DFT results

crystal  symmetry  system  functional  calculated band gap [eV]  measured
MAX-phase Mo2GaC  -  +1.5% uniaxial strain along [11-20]  DFT-r2SCAN  0.00  unstrained Mo2GaC (MAX phase, P63/mmc): band gap = 0 eV (a metal, no gap)
zircon-type ScVO4  I41/amd  -3.6% uniaxial strain along [001], other dimensions held  DFT-r2SCAN  3.12  unstrained ScVO4 (I41/amd): optical gap = 3.49 eV (77 K, lowest band of the luminescence excitation spectrum)
Li2CdSiTe4  I-42m  -1.5% uniaxial strain along [001]  DFT-r2SCAN  1.67  -
NbPd7  Fm-3m  at 3 GPa  DFT-HSE06  0.00  -
NiCo6Ge  P-6m2  -1.5% biaxial strain in the (0001) plane  DFT-HSE06  0.00  -
W4PdGaS8  F-43m  -  HSE12s  0.00  -
Nb4MoGa  P4/mcc  on the lattice of Hf4MoGa  r²SCAN+rVV10  0.00  -
Li6PO5I  F-43m  +2% biaxial strain in the (001) plane  MS0  6.10  -
YIr2P2  P4/nmm  -  DFT-PBEsol  0.00  -
Zr3PdNiCuAl3  P-6  +1.5% biaxial strain in the (11-20) plane, other dimensions held  DFT-HSE06  0.00  -
Hf4TiNbN6  P3m1  +5.4% shear strain between [0001] and [1-100]  LAK  0.00  -
TiNi4Al5  P4/mmm  +2% biaxial strain in the (001) plane, other dimensions held  TM  0.00  -
GaAlSe3  Cmc2_1  +1.2% biaxial strain in the (010) plane  HSE06+D3(BJ)  2.51  -
CdZn4SeTe4  Cm  -  DFT-r2SCAN  0.81  -
Pb2ScTaO6  Pmm2  -  HSEsol  3.42  -
Cr3Si-type Mo3Al  -  +2% uniaxial strain along [111]  DFT-HSE06  0.00  unstrained Mo3Al (Pm-3n): band gap = 0 eV (a metal, no gap)